First-principles data

revPBE run on RuSi2 in No. 225 finished: density of states at the Fermi level = 0.935 states/eV per atom
PBEsol run on hexagonal barium chloride, ε_[0001] = -3%, uniaxial finished: lowest optical phonon at the zone centre (negative if imaginary) = 49.36 cm⁻¹, mean electronic relative permittivity = 3.424
BKS (force field) run on silicon dioxide in No. 70, under biaxial strain of +0.5% in the (001) plane finished: volume = 14 Å³/atom; vs measured: unstrained SiO2 (P3221): volume = 12.56 Å³/atom (298 K, diffraction)
r²SCAN run on LuYCl6, nanosheet, biaxially strained in plane by +1.5% finished: lowest optical phonon at the zone centre (negative if imaginary) = 57.20 cm⁻¹
revPBE+D3(BJ) run on CdI2-type tin(IV) selenide, ε_[1-100] = -1.5%, uniaxial finished: energy relative to the unstrained cell = 1.660 meV/atom, uniaxial stress, positive in tension = -1.433 GPa
PBE+D3(BJ)+SOC run on In3Ag7 in No. 156, under biaxial strain of -1.5% in the (0001) plane finished: density of states within about 0.2 eV of the Fermi level = 0.324 states/eV per atom
r2SCAN+D3(BJ)-ATM run on NbMoS4 in No. 187, under biaxial strain of +2.4% in the (0001) plane finished: density of states within about 0.2 eV of the Fermi level = 0.463 states/eV per atom, energy relative to the unstrained cell = 17.53 meV/atom, mean in-plane stress, positive in tension = 5.885 GPa
PET-OMat-S (machine-learned potential) run on Pd2TaScGe2 in No. 160 finished: formation energy = -0.6 eV/atom